Calculated properties

| Crystal | Symmetry | Method | Formation energy per atom [eV per atom] | experimental value |
|---|---|---|---|---|
| B2 IrAl | Pm-3m, #221 | revPBE | -0.92 | formation enthalpy = -0.9613 eV/atom (powder, direct synthesis calorimetry) |